Simulation summary

CaNS3 (space group R-3) was studied in PBE+D3(BJ), where its density equals 2.643 g/cm³, its mean distance to the nearest neighbour equals 1.926 Å, its lattice constant a equals 5.985 Å, its lattice constant c equals 18.26 Å and its mean distance from the S site to its first shell of neighbours equals 1.717 Å. Within DFT (PBE), alpha-Sr2CrO4 (space group I4/mmm) is found to have a density of 5.234 g/cm³, a mean distance to the nearest neighbour of 2.105 Å, a lattice constant a of 3.810 Å, a lattice constant c of 12.73 Å and a mean distance from the Cr site to its 6 nearest neighbours of 1.935 Å. As measured, it has a = 3.819, c = 12.505 Å (powder XRD). Li2TaPO6 (space group R3) was studied in DFT (PBE), where its density equals 5.875 g/cm³, its mean distance to the nearest neighbour equals 1.805 Å, its lattice constant a equals 4.954 Å, its lattice constant c equals 12.84 Å and its mean distance from the P site to its 6 nearest neighbours equals 1.725 Å. NbSnMo2S8 (space group P-6m2) was studied in rVV10, where its density equals 4.566 g/cm³, its mean distance to the nearest neighbour equals 2.504 Å, its lattice constant a equals 3.366 Å, its lattice constant c equals 24.46 Å and its mean distance from the Sn site to its 6 nearest neighbours equals 2.564 Å. LiAgH2O2 (space group Pma2) was studied in DFT (PBEsol), where its density equals 4.470 g/cm³, its mean distance to the nearest neighbour equals 1.332 Å, its lattice constant a equals 5.690 Å, its lattice constant b equals 6.687 Å, its lattice constant c equals 2.906 Å and its mean distance from the Li site to its 10 nearest neighbours equals 2.226 Å. Within DFT (PBEsol), BAl2P3 (space group P3m1) is found to have a density of 2.501 g/cm³, a mean distance to the nearest neighbour of 2.168 Å, a lattice constant a of 3.637 Å, a lattice constant c of 9.142 Å and a mean distance from the P site to its first shell of neighbours of 2.235 Å. Within DFT (PBE), PbFeO2 (space group P4/mmm) is found to have a density of 8.560 g/cm³, a mean distance to the nearest neighbour of 2.138 Å, a lattice constant a of 3.893 Å, a lattice constant c of 3.776 Å and a mean distance from the Pb site to its 8 nearest neighbours of 2.712 Å. HfZrAlN3 (space group P3m1) was studied in r2SCAN meta-GGA, where its density equals 8.722 g/cm³, its mean distance to the nearest neighbour equals 2.146 Å, its lattice constant a equals 3.100 Å, its lattice constant c equals 7.750 Å and its mean distance from the Al site to its 6 nearest neighbours equals 2.109 Å.